Computed values

Calculations on ilmenite-type NiO3Ti with MACE-MPA-0 (machine-learned potential) yield a cell volume per atom of 10.4 Å³/atom. Experiment gives it a volume of 10.08 Å³/atom (diffraction). Calculations on BaCa5O6 (C2/m) (on the lattice of BaSr5O6) with DFT (PBEsol) yield a calculated E_g (direct) of 3.223 eV. Calculations on monoclinic AlAs4Ga2In (Pm) with r2SCAN meta-GGA yield a smallest first-neighbour distance of gallium of 2.438 Å and a largest Ga–ligand distance in the first coordination shell of 2.506 Å. With DFT (PBEsol), we obtain for InGaAl2P4 (P222) a formation energy per atom of -0.05 eV per atom. With optB88-vdW, we obtain for PtLi7 (Fm-3m) (remark: doubtful: it includes the strain energy of another functional's geometry) a formation energy per atom of -0.21 eV per atom. Calculations on monoclinic AgCuIn6Ni4 (P2/m) with BEEF-vdW yield a DOS near E_F (about ±0.4 eV) of 0.493 states/eV per atom. With r2SCAN meta-GGA, we obtain for tetragonal CoMn4Nb5 (P4/mmm) a DOS near E_F (about ±0.2 eV) of 0.354 states/eV per atom, a spin polarisation in the vicinity of the Fermi level of 20.74 % and a largest atomic spin magnetic moment of 1.653 μB. Calculations on monoclinic AlCuSe3Zn (Cm) with r2SCAN meta-GGA yield a cell volume per atom of 22.0 Å³/atom. With rVV10, we obtain for trigonal Re2S3Te5V2 (P3m1) a cell volume per atom of 23.1 Å³/atom. Calculations on trigonal MoSe6SnZr (P3m1) with r2SCAN meta-GGA yield a DOS near E_F (about ±0.2 eV) of 0.223 states/eV per atom. Calculations on tetragonal Cu3Pt (P4/nmm) (+1.2% (001) biaxial strain) with r2SCAN meta-GGA yield a DOS near E_F (about ±0.2 eV) of 0.455 states/eV per atom and a mean in-plane stress (negative in compression) of 1.077 GPa. With HSE06+D3, we obtain for monoclinic Br4Cl2LuY (C2) (+1.5% (001) biaxial strain) a cell volume per atom of 35.8 Å³/atom. Calculations on orthorhombic Fe4Ge4Hf2Nb (Immm) (spin-polarized, FM) with DFT (PBEsol) yield a formation energy per atom of -0.45 eV per atom. With DFT-LDA, we obtain for CH7Ga3O (P-1) (remark: doubtful) a hole effective mass (harmonic mean over directions) of 0.750 m0. With HSE06 hybrid DFT, we obtain for monoclinic CrMn6Mo2Si3 (C2/m) a calculated VBM–CBM gap of 0.00 eV. With vdW-DF, we obtain for tetragonal B5Bi2PSb2 (I-4m2) (remark: doubtful: so small a gap may close between the k-points) a calculated VBM–CBM gap of 0.03 eV. With r2SCAN+D3(BJ), we obtain for tetragonal rutile O2V (shear strain of +4.5% between the [001] and [100] directions) a magnetization M of 0.33 μB/atom. Calculations on monoclinic C8H6Te2 (P2_1/c) with r2SCAN+D3(BJ) yield a cell volume per atom of 13.4 Å³/atom. Calculations on Mg2PbHg9S6Te6 (Cm) with r2SCAN meta-GGA yield a cell volume per atom of 30.8 Å³/atom. Calculations on monoclinic AsAuO6Sr2 (C2/m) (+0.75% (010) biaxial strain) with r2SCAN meta-GGA yield a strain-induced change in total energy of 0.850 meV atom⁻¹ and a mean in-plane stress (negative in compression) of 1.628 GPa. Calculations on tetragonal Ag5Li3 (P4/mmm) (+1% (110) biaxial strain) with DFT (PBEsol) yield a calculated VBM–CBM gap of 0.00 eV. Calculations on RaSrCaFeO6 (F-43m) with SCAN (remark: doubtful: it includes the strain energy of another functional's geometry) yield a formation energy per atom of -2.41 eV per atom. Calculations on monoclinic Fe3Mn2Ni (C2/m) (pressure: 9 GPa) with r2SCAN meta-GGA (remark: doubtful) yield a magnetization M of 0.57 μB/atom. Calculations on cubic Cu3LuO12V4 (Im-3) with r2SCAN meta-GGA yield a magnetization M of 0.10 μB/atom. Calculations on trigonal CoNiSb4V2 (P-3m1) (-1.5% (0001) biaxial strain) with r2SCAN meta-GGA yield a cell volume per atom of 17.9 Å³/atom. Calculations on Fe2PtCoNi4 (P4/mmm) with DFT-LDA (remark: without LO-TO splitting) yield a highest optical phonon frequency at Γ of 278 cm⁻¹. Calculations on 3R-MoSe2 with vdW-DF-cx yield a calculated VBM–CBM gap of 0.97 eV. As measured, MoSe2 (3-layer polytype, R3m) has an optical gap of 1.51 eV (nanostructure, 2 layers, photoluminescence). With r2SCAN meta-GGA, we obtain for rhombohedral GaIn7P5Sb3 (R3m) (-0.75% (0001) biaxial strain) a cell volume per atom of 28.1 Å³/atom. With DFT-LDA, we obtain for CBrN (R3m) (on the lattice of CIN) a modulus of rigidity (Hill average) of 3.09 GPa, an E_VRH of 7.25 GPa, an elastic modulus C11 of 2.39 GPa, an elastic modulus C12 of 0.46 GPa and an elastic modulus C13 of -1.02 GPa. With vdW-DF-cx, we obtain for cubic MgN4Sn3 (Pm-3m) a calculated VBM–CBM gap of 0.00 eV. Calculations on trigonal In2O (P-3m1) with DFT (PBEsol) yield a formation energy per atom of -0.69 eV per atom. Calculations on triclinic Rb2Sb2Se3Te (P1) with mTASK yield an electron effective mass of 0.55 m0.